First-principles data

Within DFT-PBEsol, Sr3CaCd4P6 in Cm is found to have an average volume per atom of 23.2 Å3/atom.

Within MACE-MPA-0 (machine-learned potential), monoclinic SrNi2In2 in C2/m is found to have an average volume per atom of 22.3 Å3/atom.

La3YSn4 in Cm was studied in DFT-PBEsol, where its average volume per atom equals 29.9 Å3/atom.

Ca3N2 in P-3m1 was studied in DFT (LDA), where its average volume per atom equals 16.5 Å3/atom.

monoclinic ordered ZnZr0.5Ti1.5O5 in Cm was studied in SevenNet-0 (machine-learned potential), where its average volume per atom equals 12.4 Å3/atom.

tetragonal NbAl2W12 in I4/m was studied in r2SCAN+SOC, where its average volume per atom equals 15.9 Å3/atom.

Within EAM (force field), rhombohedral CoNiAl6 in R3m is found to have an average volume per atom of 15.3 Å3/atom.

Within SevenNet-l3i5 (machine-learned potential), Sc4CoCu3 in P4/mmm is found to have an average volume per atom of 16.8 Å3/atom.

Within rev-vdW-DF2, NaCl is found to have an average volume per atom of 22.0 Å3/atom. As measured, it has a volume of 21.99 Å³/atom (293 K, diffraction).

monoclinic Sc4Ni3In in C2/m was studied in DFT-r2SCAN, where its average volume per atom equals 17.3 Å3/atom.

tetragonal Nb5In in P4/mmm was studied in DFT-r2SCAN, where its average volume per atom equals 18.6 Å3/atom.

orthorhombic W2C3 in Imm2 was studied in DFT-r2SCAN, where its average volume per atom equals 11.5 Å3/atom.

tetragonal ordered Mg0.5Zn0.5Ge0.5Si0.5As2 in I-4 was studied in DFT-PBEsol, where its average volume per atom equals 23.0 Å3/atom.

Within DFT-HSE06, hexagonal YErNi6Si4 in P6/mmm (remark: not the ground state; doubtful: the cells may be in different spin or electronic states, so their differences needn't come from the stated change) is found to have an average volume per atom of 13.8 Å3/atom.

Within DFT-PBEsol, monoclinic ordered RuGe0.5Si0.5 in P21 is found to have an average volume per atom of 13.5 Å3/atom.

Within DFT-PBEsol, tetragonal LiSr2RuO6 in I4/m (remark: doubtful) is found to have an average volume per atom of 11.7 Å3/atom.

tetragonal ordered W0.1Mo0.9 in P4/mmm was studied in EAM (force field), where its average volume per atom equals 15.7 Å3/atom.

Within DFT-HSE06, tetragonal ordered Sn0.5Ge0.25Si0.25 in I-42d is found to have an average volume per atom of 27.9 Å3/atom.

Within PET-OMat-S (machine-learned potential), AgSnCl3 in R-3 is found to have an average volume per atom of 28.5 Å3/atom.

orthorhombic MgScZn3 in Cmcm was studied in MACE-MPA-0 (machine-learned potential), where its average volume per atom equals 17.7 Å3/atom.

SrMgAg2In2 in P-3m1 was studied in DFT-r2SCAN, where its average volume per atom equals 24.9 Å3/atom.

orthorhombic NaLi2AsO4 in Pmn21 was studied in DFT-r2SCAN, where its average volume per atom equals 11.4 Å3/atom.

Within LAK, orthorhombic MgTe in Cmc21 is found to have an average volume per atom of 34.7 Å3/atom. When MgTe (P63mc) is measured, the volume is 32.42 Å³/atom (diffraction).

Within MEAM (force field), Co7Ni in Fm-3m is found to have an average volume per atom of 11.0 Å3/atom.

Ga2B2As3Sb in P1 was studied in DFT-r2SCAN, where its average volume per atom equals 19.1 Å3/atom.

Within SevenNet-0 (machine-learned potential), tetragonal SrMgPdSi2 in I-4m2 is found to have an average volume per atom of 20.3 Å3/atom.

Within r2SCAN+D3(BJ), rhombohedral CdBr2 in R-3m is found to have an average volume per atom of 29.0 Å3/atom.

tetragonal ordered Hg0.4Zn0.6S0.8Se0.2 in I-4m2 was studied in Stillinger-Weber (force field), where its average volume per atom equals 22.5 Å3/atom.

Within DFT-PBEsol, Mn6Co5Ni in Immm is found to have an average volume per atom of 11.2 Å3/atom.

Within PET-OMat-S (machine-learned potential), rhombohedral Mn2Ni3Cu3 in R32 is found to have an average volume per atom of 12.1 Å3/atom.

monoclinic ordered AgInS0.5TeSe0.5 in C2 was studied in vdW-DF2, where its average volume per atom equals 33.7 Å3/atom.

monoclinic ordered Rb4PtAs1.5P0.5 in Cm was studied in DFT-r2SCAN, where its average volume per atom equals 39.6 Å3/atom.